Simulation summary

RbKCeF6 [P-31c] / r²SCAN / distance between the nearest cerium and fluorine atoms 2.17 Å / distance between the nearest potassium and fluorine atoms 2.66 Å / distance between the nearest rubidium and fluorine atoms 2.83 Å
DyTl3 [Pm-3m] / r²SCAN / ΔE_f -0.30 eV/atom; vs observed: formation enthalpy = -32.6 kcal/mol (AuCu3 type, 298 K, DTA)
Na3Mn3USe8 [R-3m] / r²SCAN / magnetisation μ_0M 0.46 T / spin polarisation at the Fermi level 100 %
Rb3VTe2Se2 [Fmm2] / r2SCAN+rVV10 shifted to the HSE06 gap / calculated excess of the optical onset over the energy gap 0.03 eV / direct optical absorption onset E_onset at 10 μm⁻¹ 2.14 eV / α_direct at λ = 589 nm 8.7 per μm / maximum theoretical PV efficiency for a 0.5-micrometer-thick absorber (direct absorption only) 27.4 %
Sr2Mg2As3 [C2/m] / r2SCAN+rVV10 shifted to the HSE06 gap / n (λ = 589 nm, E at 23° to a) 3.12 / RI at 589 nm (along b) 3.23 / refractive index (589 nm, 59° from c) 3.65
Y2RhAl8 [P4/mmm] / r²SCAN / R(450 nm) 60 % / R(550 nm) 56 % / R(633 nm) 54 % / R(650 nm) 54 %
C14H16F3NO2 [P-1] / r2SCAN+rVV10 / calculated minimum direct band gap 4.53 eV
ZnTe [P42/mnm] / r2SCAN+rVV10 / cell volume per atom 29.6 Å³ per atom; vs observed: ZnTe (F-43m): volume = 28.22 Å³/atom (diffraction)
KGaH4 [P42/nmc] / r2SCAN shifted to the HSE06 gap / direct optical absorption onset E_onset at 1 μm⁻¹ 6.07 eV / calculated excess of the optical onset over the energy gap 0.42 eV / direct optical absorption onset E_onset at 10 μm⁻¹ 6.29 eV / α_direct at λ = 589 nm 0.00 per μm / maximum theoretical PV efficiency for a 0.5-micrometer-thick absorber (direct absorption only) 0.0 %
BaCd11 [I41/amd] / r²SCAN / Bader volume averaged over Ba sites 29.0 Å³ / Bader volume averaged over Cd sites 23.0 Å³
Ga-1212 (Sr2YCu2GaO7) / r²SCAN / density of states effective mass for electrons 2.1 m₀ / conduction-band effective DOS at 300 K 7.8e+19 cm^-3 / CB1–CB2 separation within the CBM spin channel 0.00 eV / m_h* 0.58 m₀ / effective hole mass for density of states calculations 2.3 m₀ / valence-band effective DOS at 300 K 8.6e+19 cm^-3
Bi3W2SbO12 [P1] / HSE06 / calculated minimum direct band gap 3.06 eV / calculated E_g (with SOC) 2.73 eV / calculated direct band gap with SOC 2.98 eV
NiPdSb [P4/nmm], 121Sb Mössbauer spectrum / r²SCAN / isomeric shift of Sb referred to InSb 1.20 mm/s / Sb quadrupole coupling constant 2.12 mm/s / principal EFG component V_zz at the Sb site -4.84 ×10²¹ V/m² / Sb-site field-gradient asymmetry parameter 0.00
NaLiHfBr6 [P-31c] / r2SCAN+rVV10 shifted to the HSE06 gap / direct optical absorption onset E_onset at 1 μm⁻¹ 4.44 eV / calculated excess of the optical onset over the energy gap 0.05 eV / direct optical absorption onset E_onset at 10 μm⁻¹ 4.56 eV / α_direct at λ = 589 nm 0.00 per μm / maximum theoretical PV efficiency for a 0.5-micrometer-thick absorber (direct absorption only) 0.0 %
Ba2CoInO5 [P21] / r²SCAN / mean-field transition temperature T_MF 352 K / Θ_CW -335 K / magnon band width 49 meV / speed of the fastest magnons 25 km/s / slowest magnon speed 3.8 km/s
TiRhIrCu [F-43m] / r²SCAN / absorption cross section per unit volume of a small sphere in water from 400 to 700 nm 8.4 μm²/μm³ / absorption cross section per unit volume of a small sphere in water from 700 to 1350 nm 4.1 μm²/μm³